Relaxed structures from a DFT study of 2H-MoS2 (P63/mmc) with Re on 3.12% of the Mo sites (5.8×10²⁰ cm⁻³); bulk layered crystal, periodic array of neutral dopants, at the undoped r2SCAN+rVV10 lattice

They can include metastable forms, forms that only their symmetry keeps from distorting, and reference structures, such as a clean host or a free molecule. Many lattices were held, and may come from another functional.

A doped cell (31 Mo, 1 Re and 64 S atoms), relaxed in r2SCAN+rVV10 on the undoped crystal's lattice:
96
Lattice="0 0 -12.4361 6.3464 -10.9923 0 -6.3464 -10.9923 0" pbc="T T T"
S 0 -18.336 -10.874
S -1.586 -15.575 -10.885
S 1.586 -15.575 -10.885
S -3.175 -12.823 -10.885
S 0 -12.824 -10.883
S 3.175 -12.823 -10.885
S -4.774 -10.068 -10.874
S -1.589 -10.075 -10.885
S 1.589 -10.075 -10.885
S 4.774 -10.068 -10.874
S -3.169 -7.326 -10.889
S 0 -7.328 -10.886
S 3.169 -7.326 -10.889
S -1.586 -4.58 -10.886
S 1.586 -4.58 -10.886
S 0 -1.837 -10.889
Re 0 -20.153 -9.327
Mo -1.594 -17.407 -9.327
Mo 1.594 -17.407 -9.327
Mo -3.173 -14.657 -9.327
Mo 0 -14.658 -9.327
Mo 3.173 -14.657 -9.327
Mo -4.766 -11.914 -9.327
Mo -1.588 -11.908 -9.327
Mo 1.588 -11.908 -9.327
Mo 4.766 -11.914 -9.327
Mo -3.172 -9.152 -9.327
Mo 0 -9.16 -9.327
Mo 3.172 -9.152 -9.327
Mo -1.586 -6.412 -9.327
Mo 1.586 -6.412 -9.327
Mo 0 -3.665 -9.327
S 0 -18.336 -7.781
S -1.586 -15.575 -7.769
S 1.586 -15.575 -7.769
S -3.175 -12.823 -7.769
S 0 -12.824 -7.771
S 3.175 -12.823 -7.769
S -4.774 -10.068 -7.781
S -1.589 -10.075 -7.769
S 1.589 -10.075 -7.769
S 4.774 -10.068 -7.781
S -3.169 -7.326 -7.765
S 0 -7.328 -7.768
S 3.169 -7.326 -7.765
S -1.586 -4.58 -7.768
S 1.586 -4.58 -7.768
S 0 -1.837 -7.765
S 0 -20.153 -4.668
S -1.586 -17.404 -4.668
S 1.586 -17.404 -4.668
S -3.173 -14.656 -4.668
S 0 -14.656 -4.669
S 3.173 -14.656 -4.668
S -4.76 -11.908 -4.668
S -1.586 -11.908 -4.669
S 1.586 -11.908 -4.669
S 4.76 -11.908 -4.668
S -3.173 -9.161 -4.668
S 0 -9.161 -4.668
S 3.173 -9.161 -4.668
S -1.587 -6.412 -4.668
S 1.587 -6.412 -4.668
S 0 -3.664 -4.668
Mo 0 -18.321 -3.109
Mo -1.586 -15.572 -3.109
Mo 1.586 -15.572 -3.109
Mo -3.173 -12.824 -3.109
Mo 0 -12.824 -3.109
Mo 3.173 -12.824 -3.109
Mo -4.76 -10.076 -3.109
Mo -1.586 -10.077 -3.109
Mo 1.586 -10.077 -3.109
Mo 4.76 -10.076 -3.109
Mo -3.174 -7.328 -3.109
Mo 0 -7.328 -3.109
Mo 3.174 -7.328 -3.109
Mo -1.587 -4.58 -3.109
Mo 1.587 -4.58 -3.109
Mo 0 -1.832 -3.109
S 0 -20.153 -1.55
S -1.586 -17.404 -1.55
S 1.586 -17.404 -1.55
S -3.173 -14.656 -1.55
S 0 -14.656 -1.549
S 3.173 -14.656 -1.55
S -4.76 -11.908 -1.55
S -1.586 -11.908 -1.549
S 1.586 -11.908 -1.549
S 4.76 -11.908 -1.55
S -3.173 -9.161 -1.55
S 0 -9.161 -1.55
S 3.173 -9.161 -1.55
S -1.587 -6.412 -1.55
S 1.587 -6.412 -1.55
S 0 -3.664 -1.55
